Computed values

Ru4Cu3NiP4 (space group P-43m), on the lattice of Ru4NiPd3P4 by BEEF-vdW (remark: doubtful) → density of states within about 0.4 eV of the Fermi level 0.487 states/eV per atom
Sr$_{2}$Ag$_{2}$PAs (space group No. 187), at 4 GPa by HSE06 hybrid DFT → lattice constant a 4.423 Å, lattice constant c 8.035 Å, density 6.060 g/cm³, mean distance to the nearest neighbour 2.780 Å, shortest distance from Sr to its first shell of neighbours 3.232 Å, longest distance from Sr to its first shell of neighbours 3.267 Å
Cs$_{2}$ScGaTe$_{4}$ (space group No. 5) by r2SCAN meta-GGA → density 4.243 g/cm³, mean distance to the nearest neighbour 2.997 Å, lattice constant a 8.477 Å, lattice constant b 13.58 Å, lattice constant c 6.576 Å, β of the conventional cell 112.9 °
BiSbTe$_{3}$ (space group No. 10) by PET-OMAD-S+D3(BJ) (machine-learned potential) (remark: without LO-TO splitting) → top optical phonon 153 cm⁻¹ [observed: BiSbTe3 (alloy, R-3m): highest zone-centre phonon 155.5 cm⁻¹ (Raman)]
Fr$_{2}$MoOI$_{5}$ (space group No. 107), -3% uniaxial strain along [110] by DFT (PBEsol) (remark: not the ground state) → net moment 0.11 μB per atom
AgSnSb (space group No. 216) by r2SCAN meta-GGA → energy of formation 0.13 eV per atom
Fe6BGe2 (space group P-62m) by r2SCAN meta-GGA → computed band gap 0.00 eV
Ga$_{5}$P$_{2}$As$_{2}$Sb (space group No. 44) by AM05 (remark: doubtful: it includes the strain energy of another functional's geometry) → energy of formation -0.29 eV per atom
BaCa2SiO5 (space group P-42m) by DFT-LDA → computed band gap 2.31 eV
CdHg2ZnTe4 (space group Cm) by r2SCAN meta-GGA → mean electron mass 0.03 electron masses
AgZr6Sn (space group P-6m2) by r2SCAN meta-GGA → resistivity from phonons at 300 K (in the basal plane) 132.9 μΩ cm, resistivity from phonons at 300 K (along c) 198.2 μΩ cm, electron-phonon coupling constant λ 0.710, electrons' mean free path at 300 K 1.510 nm
CsSrTlCl$_{6}$ (space group No. 149) by r2SCAN+D4 → computed smallest direct gap 3.087 eV
InSbTeSSe (space group No. 6) by optB88-vdW → mean electron mass 0.22 electron masses
ZnCd$_{2}$STe$_{2}$ (space group No. 21) by DFT (PBEsol) → lowest optical phonon at the zone centre (negative if imaginary) 24.78 cm⁻¹
MgAlB$_{4}$ (space group No. 191), 1 + 1 superlattice by r2SCAN-L → volume 8.8 Å³ per atom
InAl$_{6}$Sb$_{3}$As$_{4}$ (space group No. 12) by HSE06 hybrid DFT → computed band gap 0.00 eV
Ba$_{2}$RuInO$_{6}$ (space group No. 225), +1.5% biaxial strain in the (111) plane by AM05 (remark: not the ground state) → largest spin moment on one atom 1.817 μB
ordered GaP$_{0.8}$As$_{0.2}$ (space group No. 160) by DFT-LDA → hole mass (harmonic mean over directions) 0.189 m_e
Sc3Pd2Mg (space group P4/mmm) by PET-OMat-S (machine-learned potential) → shear modulus (Hill average) 31.06 GPa, Young's modulus (Hill average) 81.80 GPa, elastic constant C11 118.0 GPa, elastic constant C12 71.16 GPa, elastic constant C13 60.17 GPa, elastic constant C33 77.39 GPa
hexagonal diamond Si (space group No. 194), -2% biaxial strain in the (11-20) plane by HSE06 hybrid DFT → volume 19.5 Å³ per atom [observed: unstrained Si (Fd-3m): volume 20.02 Å³/atom (diffraction)]
Al$_{2}$Se$_{3}$ (space group No. 44) by DFT (PBEsol) → volume 24.5 Å³ per atom [observed: Al2Se3 (Cc): volume 24.63 Å³/atom (diffraction)]
Sc$_{2}$SbO$_{2}$ (space group No. 139) by DFT (PBEsol) → lowest optical phonon at the zone centre (negative if imaginary) 66.08 cm⁻¹
Tl$_{2}$ZrF$_{6}$ (space group No. 164), +3% biaxial strain in the (0001) plane, other dimensions held by DFT (PBEsol) → lowest optical phonon at the zone centre (negative if imaginary) -43.19 cm⁻¹, mean electronic relative permittivity 2.955, long-wavelength refractive index (mean over directions) 1.719, birefringence (extraordinary less ordinary index) -0.042
Cu$_{3}$AlGa$_{2}$S$_{6}$ (space group No. 12) by HSE06 hybrid DFT → mean distance from Ga to its 6 nearest neighbours 2.453 Å, mean distance from Al to its 6 nearest neighbours 2.416 Å